Li2ScTaS4 (P2/m), +1.5% uniaxial strain along [010] by PBE => calculated E_g 0.0 eV
hcp yttrium (P63/mmc) by PBEsol => V/N 31 Å³ per atom [experiment: volume = 33.79 Å³/atom (diffraction)]
MgCdCu2O4 (Pm), Pm order with 62% unlike pairs by PBE+D3 (remark: doubtful) => near-Fermi-level density of states (DOS, window half-width ≈ 0.4 eV) 0.517 states/eV per atom, spin polarization around the Fermi energy -38.14 %
V6SiAs (Pm-3), -0.5% uniaxial strain along [001] by r2SCAN => V/N 13 Å³ per atom
InAlAsN (Pmm2) by PBE => enthalpy of formation -0.2 eV per atom
TaMoRe2 (P2/m) by r2SCAN (remark: doubtful: it includes the strain energy of another functional's geometry) => enthalpy of formation -0.1 eV per atom
A15 Ti3Ir by PET-MAD-S 1.6 (machine-learned potential) (remark: without LO-TO splitting) => highest phonon wavenumber at q = 0 (without LO–TO splitting) 314 1/cm
MnInGaO4 (R3m), on the lattice of CuInGaO4 by r2SCAN => magnetization M 0.7 μB per atom
Ga2AlP3 (Imm2) by PBEsol => V/N 20 Å³ per atom
YAl5N6 (P2/m) by PBEsol => effective mass of electrons 0.42 mₑ
In4Al2P3Sb3 (P3m1) by PET-OMAD-S (machine-learned potential) => enthalpy of formation -0.1 eV per atom
Pt7Au (Fm-3m) by PET-OMAD-S (machine-learned potential) => V/N 15 Å³ per atom